Calculated properties

When CuAlSiO₄ (I2₁2₁2₁) (at 3 GPa) is calculated with DFT (r2SCAN), the atomic volume is 10.6 Å³/atom.
When CdZn₄S₅ (R3m) is calculated with DFT-PBEsol, the atomic volume is 20.3 Å³/atom.
We ran PET-OMat-S (machine-learned potential) on YSc₆GaN₈ (C2/m) and found that its atomic volume is 11.8 Å³/atom.
When AlB2-type VB2 (P6/mmm) (+1.6% uniaxial strain along [1-100]) is calculated with DFT (r2SCAN), the atomic volume is 7.9 Å³/atom. When unstrained VB2 (P6/mmm) is measured, the volume is 7.93 Å³/atom (295 K, diffraction).
When hexagonal potassium antimonide (-1% biaxial strain in the (0001) plane) is calculated with DFT-PBEsol, the atomic volume is 41.2 Å³/atom. When unstrained K3Sb (P63/mmc) is measured, the volume is 42.02 Å³/atom (diffraction).
We ran r²SCAN+D3(BJ) on Cd₄SSeTe₂ (Pm) (at 2 GPa) and found that its atomic volume is 29.4 Å³/atom.
We ran DFT-PBEsol on TiSiC2 (P63mc) (+1.6% uniaxial strain along [0001]) and found that its atomic volume is 11.7 Å³/atom.
We ran DFT-PBE on ScAlN₂ (P3m1) and found that its atomic volume is 12.6 Å³/atom.
We ran MACE-MPA-0 (machine-learned potential) on bismuth arsenide (R3m) (remark: doubtful: it relaxed to a cell whose proportions differ from the given one's by over 8%) and found that its atomic volume is 29.2 Å³/atom.
When SrCo₂O₃ (Cmmm) (+1.6% biaxial strain in the (010) plane) is calculated with CHGNet 0.3.0 (machine-learned potential) (remark: doubtful: it relaxed to a cell whose proportions differ from the given one's by over 8%), the atomic volume is 14.1 Å³/atom.
When PdAuAg₆ (P4/mmm) (-1.6% biaxial strain in the (001) plane) is calculated with EAM (force field), the atomic volume is 16.4 Å³/atom.
We ran PET-OMat-S+D3(BJ) (machine-learned potential) on In₂GaAsSb₂ (P3m1) (at 3 GPa) and found that its atomic volume is 29.1 Å³/atom.
We ran DFT (LDA) on HgZnS₂ (R3m) (at 6 GPa) and found that its atomic volume is 19.9 Å³/atom.
When ReSSe (P6̄m2) is calculated with PBE+D3(BJ), the atomic volume is 17.8 Å³/atom.
When SnSiO₄ (Cc) is calculated with MACE-MPA-0+D3(BJ) (machine-learned potential), the atomic volume is 18.4 Å³/atom.
We ran DFT (LDA) on 2H-silicon (+0.5% biaxial strain in the (10-10) plane) and found that its atomic volume is 19.7 Å³/atom. When unstrained Si (Fd-3m) is measured, the volume is 20.02 Å³/atom (298 K, diffraction).
When rhombohedral silver bismuth selenide (-0.8% biaxial strain in the (10-10) plane) is calculated with DFT-PBE, the atomic volume is 25.0 Å³/atom. In experiments on unstrained AgBiSe2 (R-3m), the volume is 24.77 Å³/atom (diffraction).
When Ta₅NbV₂C₈ (P2/m) (+1% uniaxial strain along [100]) is calculated with DFT (r2SCAN), the atomic volume is 10.8 Å³/atom.
When titanium orthosilicate (P6̄m2) (+1% uniaxial strain along [1-100]) is calculated with rigid-ion Morse (force field), the atomic volume is 20.1 Å³/atom.
When SnGe (I4̄m2) (-1% uniaxial strain along [110]) is calculated with GFN1-xTB (tight binding), the atomic volume is 19.9 Å³/atom.
We ran MACE-MPA-0 (machine-learned potential) on YFeNi₄Se₈ (F4̄3m) (at 1.5 GPa) and found that its atomic volume is 20.3 Å³/atom.
When D022 TaAl3 (I4/mmm) is calculated with EAM (force field), the atomic volume is 16.8 Å³/atom. In experiments on it, the volume is 15.75 Å³/atom (293 K, diffraction).
We ran DFT-PBE on GaAl₂NAs₂ (P3m1) and found that its atomic volume is 18.9 Å³/atom.
We ran rVV10 on GeBiGa₃Te₇ (P3m1) and found that its atomic volume is 30.0 Å³/atom.
We ran DFT-PBEsol on GeSi₆C (Cm) and found that its atomic volume is 17.4 Å³/atom.
We ran revPBE on Ba₂SrTi₃O₉ (P4mm) (-0.8% biaxial strain in the (001) plane) and found that its atomic volume is 13.4 Å³/atom.
We ran DFT-PBE on Cu₂NF (P4̄m2) (+2.4% uniaxial strain along [110]) and found that its atomic volume is 12.1 Å³/atom.
We ran DFT (LDA) on In6AlP7 (I-4m2) (+4.5% biaxial strain in the (001) plane) and found that its atomic volume is 24.9 Å³/atom.
When Ni₃Fe (R3̄m) is calculated with DFT-PBEsol, the atomic volume is 10.6 Å³/atom. Measurements on Ni3Fe (Pm-3m) find a volume of 11.14 Å³/atom (diffraction).
We ran vdW-DF-cx on K2NiF4-type Ca2SiO4 (I4/mmm) (-1% biaxial strain in the (110) plane) and found that its atomic volume is 10.6 Å³/atom. In the lab, unstrained Ca2SiO4 (P21/c) shows a volume of 12.32 Å³/atom (diffraction).
We ran PET-OMat-S (machine-learned potential) on Nb₄TaVC₂N₄ (Cm) (+1% uniaxial strain along [100]) and found that its atomic volume is 11.0 Å³/atom.
When Ta₂W₃MoN₆ (P3m1) (+1% biaxial strain in the (11-20) plane) is calculated with DFT-PBE, the atomic volume is 12.4 Å³/atom.